TaNbO5 (Pm), -1.5% uniaxial strain along [001] by DFT-PBE → volume 14.0 Å^3/atom
As2Se3, ultrathin sheet, -1.2% uniaxial strain along the shortest lattice vector by DFT-PBEsol → strain energy E_s 1.104 meV atom⁻¹, in-plane uniaxial stress (+ tensile, − compressive) -0.797 N/m
tetragonal LiMg6InO8 (#123), lattice fixed to that of LiMg6GaO8 by DFT-PBE → electron effective mass 0.41 m₀
rhombohedral Mn7Ni8Sn (#166) by DFT-PBE → maximum local spin moment 3.550 Bohr magnetons
AlN (Fm-3m) by BLYP → G_H 195.8 GPa, VRH Young's modulus 454.7 GPa, relative energy vs. the wurtzite polymorph 292.3 meV atom⁻¹ [experiment: AlN (P63mc): shear modulus = 131 GPa (ceramic, average over several tests, plate impact tests); AlN (hexagonal, P63mc): Young's modulus = 350 GPa (ceramic, approximate)]
rhombohedral ordered MgGe0.5Si0.5O3 (#146) by MACE-MPA-0 (machine-learned potential) (remark: without LO-TO splitting) → highest-frequency Γ mode without LO–TO splitting 713 cm^-1
rhombohedral SnCdSeTe (#160), lattice fixed to that of SnZnSeTe by PBE+D3(BJ) → average nearest-neighbor distance 2.750 Å, avg. NN distance at the Cd site (4 neighbors) 2.753 Å
orthorhombic Ta2O5 (#59) by DFT-PBE → electron effective mass 0.47 m₀
trigonal Sc3YIn2Ga3P9 (#157) by MACE-MPA-0 (machine-learned potential) → elastic modulus C44 32.08 GPa
tetragonal TiVO4 (#113), under biaxial strain of +1.5% in the (001) plane by DFT-PBEsol → lattice constant a 4.630 Å, c 5.714 Å, ρ 4.415 g/cm³, average nearest-neighbor distance 1.898 Å, shortest O–neighbor distance in the first coordination shell 1.875 Å, maximum distance from O to its first-shell neighbors 1.993 Å
Lu2SiGe (Pmn21) by SevenNet-l3i5 (machine-learned potential) → G_H 41.89 GPa, VRH Young's modulus 109.5 GPa
monoclinic Y2AlBN4 (#8), at 7.5 gigapascals by DFT-r2SCAN (remark: doubtful) → harmonic mean of the directional hole effective masses 1.875 m₀
MnP-type NiGe by DFT-PBE → density of states N(E) averaged over approximately E_F ± 0.2 eV 0.304 states/eV per atom
Cu2O (Pn-3m), +1.5% biaxial strain in the (001) plane, other dimensions held by HSE06+D3(BJ) → computed bandgap energy 1.95 eV [experiment: unstrained Cu2O (Pn-3m): band gap = 2.2 eV (0 K)]
tetragonal ordered W0.75Mo0.25O3 (#75), under biaxial strain of -1% in the (001) plane by DFT-PBEsol → volume 13.3 Å^3/atom
trigonal LiNbO2 (#156), at 4 gigapascals by PBE+D3(BJ) → computed bandgap energy 0.00 eV
LiCH3O3 (Pna21), -1.5% biaxial strain in the (001) plane, other dimensions held by PBE+D3(BJ) → lowest optical phonon frequency at Γ (imaginary shown as negative) 49.34 cm^-1
monoclinic MgZn2O3 (#12), uniaxial strain ε = +1.6% along [100] by PBE0@PBE → computed bandgap energy 4.25 eV [experiment: MgZn2O3 (alloy, P63mc): band gap = 3.99 eV (film, optical transmission)]
zincblende GaN by DFT-r2SCAN → volume 11.4 Å^3/atom [experiment: GaN (P63mc): volume = 11.52 Å³/atom (diffraction)]
rhombohedral RuCo3 (#166) by LAK → net spin moment 1.65 μ_B/atom
orthorhombic Gd3GaO6 (#36) by PBE+U → E_form -3.50 eV/atom
monoclinic Pb6SSe3Te2 (#6), uniaxial strain ε = +1.5% along [001] by GFN1-xTB (tight binding) → volume 27.0 Å^3/atom
cubic ordered PbTe0.75Se0.25 (#221), uniaxial strain ε = +2% along [110] by DFT-PBEsol → volume 32.2 Å^3/atom
hexagonal Zn3GaPAs2 (#187) by DFT-PBEsol → volume 19.6 Å^3/atom